BaIrIn2 (Cmcm): theory against experiment

Volume: calculated: PET-MAD-S 1.6 (machine-learned potential) 26.38 Å³/atom; DFT-r2SCAN 26.31 Å³/atom; DFT-PBE 26.67 Å³/atom; DFT-PBEsol 25.02 Å³/atom; MACE-MPA-0 (machine-learned potential) 26.78 Å³/atom; r2SCAN+D3(BJ)-ATM 25.8 Å³/atom; r2SCAN+rVV10 25.69 Å³/atom; DFT (LDA) 24.35 Å³/atom; optB86b-vdW 25.58 Å³/atom; SevenNet-0 (machine-learned potential) 26.93 Å³/atom | lab: 25.71 Å³/atom (diffraction)